First-principles data

NaBi3 [P63/mmc], neutral Bi vacancy, 24-atom cell, Bi-rich | rev-vdW-DF2 (remark: doubtful: it includes the strain energy of another functional's geometry) | formation energy 0.2 eV
Pb3S2Se [Immm], (001) surface, 6.3 Å film | PBEsol | surface energy 0.7 J/m2
bct Sn [I4/mmm, No. 139] | LDA | volume 26 Å³/atom; vs expt.: volume = 29.51 Å³/atom (diffraction)
ordered InSe0.5S0.5 (100) [Pmn2_1, No. 31], 6.1 Å thick layer | SCAN | ionization energy 5.6 eV
AlB2P3 [Cmc2_1, No. 36], Va_B⁰, 72-atom host supercell | HSE06 | calculated widest gap near the Fermi level 0.907 eV | calculated gap between filled and empty levels 0.000 eV | largest spin moment on one atom 0.212 μB
Mo2ZrO8 [P-3m1, No. 164], freestanding sheet, layer number N = 1 | LDA (remark: doubtful: it includes the strain energy of another functional's geometry) | formation energy -2.6 eV/atom
ordered W0.4Mo0.6 (100) [C2/m, No. 12], 19.4 Å thick layer | LDA (remark: doubtful: it includes the strain energy of another functional's geometry) | surface energy 3.4 J/m2
GaInS3 [R3c, No. 161], Pb_Ga, on 1 of 8 sublattice sites | BLYP (remark: doubtful) | net spin moment of the cell 0.003 μB | largest spin moment on one atom 0.000 μB
La2O3 [C2/m, No. 12], -2.4% biaxial strain in the (10-10) plane | r2SCAN | calculated widest gap near the Fermi level 4.051 eV | calculated gap between filled and empty levels 4.051 eV; vs expt.: unstrained La2O3 (hexagonal, P-3m1): band gap = 5.8 eV
2H-MoTe2 [P63/mmc], neutral Te-on-Mo antisite, 24-atom cell | rev-vdW-DF2 | mean outward shift of the defect site's first shell of neighbours 0.273 Å | largest shift of a host atom 0.618 Å
P-AuBr, Cd_Au, 25% Cd doping, +1.2% biaxial strain in the (001) plane | PBE+D3(BJ) | lattice constant a 4.257 Å | lattice constant c 12.96 Å | mean distance from the doped site to its 2 nearest neighbours 3.009 Å | change in volume per atom 6.199 %
ZnSnBr6, sheet | HSE06@PBE | calculated band gap 3.2 eV